First-principles data

GFN1-xTB (tight binding) gives Al1 Ga1 In2 N4 [Pm, #6] (ε_biax = +1% in the (010) plane) a volume per atom of 15 Å³/atom. rev-vdW-DF2 predicts that CuSb4AlTe8 [C2/m] (+2% uniaxial strain along [010], other dimensions held) has an E(ε) − E(0) of 2.345 meV atom⁻¹ and an axial stress under uniaxial loading (tensile positive) of 1.265 GPa. PBEsol gives Fe2 Mn1 Ni2 Pt3 [Pmmm, #47] a theoretical band gap E_g of 0.0 eV. PBE gives Cu1 Mn1 O2 [P4/mmm, #123] (under 4.5 GPa) a ΔV/V_0 of -4.545 %. PBE predicts that a sheet of W2MoTe2SSe3 (+0.75% biaxial strain in its plane) has a hole eff. mass (directional harmonic avg.) of 0.506 m0, an E(ε) − E(0) of 1.353 meV atom⁻¹ and a mean normal membrane stress (tension positive) of 0.947 N/m. LDA predicts that Al2 Ga1 In1 P4 [P3m1, #156] has a ρ of 3.560 g/cm3, a nearest-neighbor distance averaged over all atoms of 2.371 Å, an a of 3.896 Å, a c of 12.86 Å and a mean bond length between the P site and its 4 nearest neighbours of 2.396 Å. PW91 gives face-centered cubic nickel a DOS(E_F) of 1.591 states/eV per atom, an average Fermi velocity of 3.017 10⁵ m/s, a spin polarization near E_F of -79.71 % and a maximum site-projected spin moment of 0.668 Bohr magnetons. Experimentally, it has an ordered moment of 0.6 μB (for Ni, reduced to saturation at 0 K). PBE gives Mg2 S1 Te1 [P3m1, #156] a softest optical mode frequency at q = 0 (negative if unstable) of 63.38 cm^-1. HSE06 predicts that 4H-tin disulfide [P63mc, #186] (ε_biax = -1.6% in the (0001) plane) has a theoretical band gap E_g of 2.0 eV. Measurements on unstrained SnS2 (4-layer polytype, P63mc) find a band gap of 2.22 eV (optical absorption). PBEsol gives InAl3N4 [Cm] (-0.5% uniaxial strain along [001]) a volume per atom of 12 Å³/atom. LAK gives As1 Ir1 P1 Pb1 [P3m1, #156] (ε_biax = +2% in the (0001) plane) a N(E) within ~0.2 eV of E_F of 0.400 states/eV per atom and an average Fermi velocity of 6.351 10⁵ m/s. PBE+D3(BJ) gives Cd1 Te2 Zn1 [R3m, #160] a volume per atom of 31 Å³/atom. PET-OMAD-S+D3(BJ) (machine-learned potential) gives triclinic CaGe2O5 (+1.5% axial strain in the [010] direction) an E(ε) − E(0) of 1.328 meV atom⁻¹ and an axial stress under uniaxial loading (tensile positive) of 2.650 GPa. PBE gives Cu3 In1 O2 [Pmma, #51] (remark: without LO-TO splitting) an ω_max(Γ) of 582 cm^-1. r2SCAN gives YRe2SiC [Cmcm] (+1.5% uniaxial strain along [001]) a volume per atom of 16 Å³/atom. revTPSS predicts that Hf1 S4 Sn1 [Pmmn, #59] has a theoretical minimum direct band gap of 1.031 eV. r2SCAN gives I1 In4 O4 P1 [C2/m, #12] (in the Bi4PO4I lattice) a N(E) within ~0.2 eV of E_F of 0.229 states/eV per atom. PET-OMat-S (machine-learned potential) gives SnGeN2 [R3m] a volume per atom of 18 Å³/atom. PBEsol predicts that Mo4 Ti1 [R-3m, #166] has a volume per atom of 16 Å³/atom. PET-OMat-S (machine-learned potential) gives KLiMoN2 [P-4m2] a softest optical mode frequency at q = 0 (negative if unstable) of 58.27 cm^-1. rSCAN predicts that Mg1 Pb1 S1 Se1 [R3m, #160] (remark: doubtful: it includes the strain energy of another functional's geometry) has a heat of formation of -1.1 eV per atom. PET-OMAD-S (machine-learned potential) gives InGaAsSb [R3m] (+3% biaxial strain in the (0001) plane) an E(ε) − E(0) of 13.82 meV atom⁻¹ and an average in-plane stress (σ_xx + σ_yy)/2 (tensile > 0) of 2.498 GPa. PBE gives beta′-AuZn a volume per atom of 16 Å³/atom. In the lab, it shows a volume of 15.48 Å³/atom (diffraction). PBEsol predicts that Ge2 Ni1 Pt1 [Pmc21, #26] (ε_biax = +2.4% in the (001) plane) has a volume per atom of 15 Å³/atom.